{"compound": "beta-indium monoselenide", "method": "PBE+D3(BJ)", "mean atomic volume [Å3/atom]": 29.5}
{"compound": "ordered Cd0.5Zn0.5S0.5Se0.5", "space_group": "P3m1", "method": "PBE", "mean atomic volume [Å3/atom]": 24.6}
{"compound": "SiGeN2O", "space_group": "P21", "method": "SevenNet-l3i5 (machine-learned potential)", "mean atomic volume [Å3/atom]": 13.1}
{"compound": "InGa2Al2N5", "space_group": "Cm", "method": "PET-OMat-S+D3(BJ) (machine-learned potential)", "mean atomic volume [Å3/atom]": 11.8}
{"compound": "wurtzite CdSe", "space_group": "P63mc", "method": "PBEsol", "mean atomic volume [Å3/atom]": 28.3, "measured": "volume = 28.05 Å³/atom (diffraction)"}
{"compound": "WMoN", "space_group": "P2/m", "method": "PET-OMat-S (machine-learned potential)", "mean atomic volume [Å3/atom]": 12.1}
{"compound": "GeCSi6", "space_group": "Cm", "method": "r2SCAN", "mean atomic volume [Å3/atom]": 17.6}
{"compound": "TiNbO4", "space_group": "Cmmm", "method": "SevenNet-l3i5 (machine-learned potential)", "mean atomic volume [Å3/atom]": 11.5}